Simulation summary

Calculations on Ge1 Na1 Se2 (space group P2/m) with HSE06 hybrid DFT yield a calculated least direct gap of 1.11 eV and a calculated band gap with spin-orbit coupling of 1.09 eV.
Calculations on Bi1 S1 (space group Pnma) with r2SCAN+rVV10 yield a calculated least direct gap of 0.67 eV and a calculated band gap with spin-orbit coupling of 0.00 eV.
With HSE06 hybrid DFT, we obtain for Al4 In1 Se7 (space group Pmn2₁) a calculated least direct gap of 1.20 eV.
With HSE06 hybrid DFT, we obtain for trigonal Se (space group P3121) a calculated least direct gap of 1.73 eV and a calculated band gap with spin-orbit coupling of 1.55 eV. Experiment gives Se (P3121) a smallest direct gap of 1.95 eV (at an unstated temperature) and a band gap of 1.8 eV (hexagonal selenium, quoted experimental value).
Calculations on Cl6 Cu2 Ge1 Rb2 (space group C2/m) with HSE06 hybrid DFT yield a calculated least direct gap of 3.07 eV and a calculated band gap with spin-orbit coupling of 2.84 eV.
Calculations on Cr1 F2 O8 P2 V1 (space group P1̄) with HSE06 hybrid DFT yield a calculated least direct gap of 1.75 eV.
Calculations on Cu1 S3 Sc1 Sr1 (space group P2₁/m) with HSE06 hybrid DFT yield a calculated least direct gap of 1.49 eV and a calculated band gap with spin-orbit coupling of 1.47 eV. Experiment gives Cu1 S3 Sc1 Sr1 (Cmcm) a band gap of 2.24 eV (powder, diffuse reflectance).
With HSE06 hybrid DFT, we obtain for C1 Li1 N1 S1 (space group Pnma) a calculated least direct gap of 4.99 eV and a calculated band gap with spin-orbit coupling of 4.68 eV.
Calculations on B2 Ga1 Ni1 O6 (space group P1̄) with r2SCAN+U yield a calculated least direct gap of 0.68 eV.
With HSE06 hybrid DFT, we obtain for Hf1 Mn1 Se5 Sr2 (space group Cmc2₁) a calculated least direct gap of 1.50 eV and a calculated band gap with spin-orbit coupling of 1.36 eV.
Calculations on B2 Br8 Na1 Tl1 (space group R3̄) with r2SCAN+rVV10 yield a calculated least direct gap of 4.89 eV and a calculated band gap with spin-orbit coupling of 4.20 eV.
Calculations on Ni2In-type EuH₂ with HSE06 hybrid DFT yield a calculated least direct gap of 1.53 eV. Experimentally, EuH2 (Pnma) has a band gap of 1.85 eV (optical absorption).
Calculations on Ba1 F8 O2 V2 (space group P1̄) with GW (G₀W₀@r2SCAN) yield a calculated least direct gap of 6.67 eV, a quasiparticle weight at valence top of 0.76, a quasiparticle weight at conduction bottom of 0.76, a calculated band gap with spin-orbit coupling of 6.66 eV and a calculated least direct gap with spin-orbit coupling of 6.66 eV.
With r2SCAN meta-GGA, we obtain for La1 O2 Te1 Y1 (space group I4mm) a calculated least direct gap of 2.73 eV and a calculated band gap with spin-orbit coupling of 1.94 eV.
Calculations on GaWMoO6 (space group Pc) with HSE06 hybrid DFT yield a calculated least direct gap of 1.22 eV.
Calculations on layered Li2MnO3 (space group C2/m) with HSE06 hybrid DFT yield a calculated least direct gap of 4.23 eV. In the lab, it shows a band gap of 2.17 eV (powder, diffuse reflectance).
With HSE06 hybrid DFT, we obtain for Cl11 N1 Re2 S2 (space group C2/c) a calculated least direct gap of 2.11 eV.
With r2SCAN+rVV10, we obtain for C₈H₈Ag₂CoN₆O₁₁ (space group P1̄) a calculated least direct gap of 1.79 eV.
Calculations on Ca1 Ir1 K3 O6 (space group R3̄c) with HSE06 hybrid DFT yield a calculated least direct gap of 0.95 eV.
Calculations on Ba3PbZr2O9 (space group P-3m1) with HSE06 hybrid DFT yield a calculated least direct gap of 4.66 eV, a calculated band gap with spin-orbit coupling of 4.43 eV and a calculated least direct gap with spin-orbit coupling of 4.69 eV.
Calculations on Cu1 Rb5 Sb2 (space group R3̄m) with HSE06 hybrid DFT yield a calculated least direct gap of 1.60 eV, a calculated band gap with spin-orbit coupling of 1.31 eV and a calculated least direct gap with spin-orbit coupling of 1.44 eV.
With r2SCAN meta-GGA, we obtain for As6 Ca3 Sc2 U1 (space group C2/m) a calculated least direct gap of 0.81 eV and a calculated band gap with spin-orbit coupling of 0.56 eV.
With HSE06 hybrid DFT, we obtain for Al1 Ir1 O4 (space group I4₁md) a calculated least direct gap of 1.16 eV.
With HSE06 hybrid DFT, we obtain for C₁₄H₂₀N₆NiS₄ (space group P1̄) a calculated least direct gap of 2.22 eV and a calculated band gap with spin-orbit coupling of 2.09 eV.
With HSE06 hybrid DFT, we obtain for As1 Lu1 O4 (space group I4₁/amd) a calculated least direct gap of 5.98 eV and a calculated band gap with spin-orbit coupling of 5.88 eV.
Calculations on CsKUCl6 (space group P-31c) with HSE06 hybrid DFT yield a calculated least direct gap of 3.33 eV.
With r2SCAN+U+rVV10, we obtain for FeC₆O₄Cl₂·3H₂O (space group C2/c) a calculated least direct gap of 0.81 eV.
With HSE06 hybrid DFT, we obtain for Ca1 O6 Pd1 Se1 (space group P312) a calculated least direct gap of 3.52 eV and a calculated band gap with spin-orbit coupling of 3.41 eV.
Calculations on CoO2 (space group C2/m) with HSE06 hybrid DFT yield a calculated least direct gap of 2.33 eV.
With r2SCAN+rVV10, we obtain for Pa1 Rb3 S4 (space group Cmmm) a calculated least direct gap of 1.87 eV and a calculated band gap with spin-orbit coupling of 1.52 eV.
With HSE06 hybrid DFT, we obtain for alpha-NaNH₂ a calculated least direct gap of 3.32 eV and a calculated band gap with spin-orbit coupling of 3.32 eV.
With HSE06 hybrid DFT, we obtain for Pm1 Rb1 Te2 (space group R3̄m) (remark: 4f levels left out) a calculated least direct gap of 2.73 eV, a calculated band gap with spin-orbit coupling of 1.61 eV and a calculated least direct gap with spin-orbit coupling of 2.52 eV.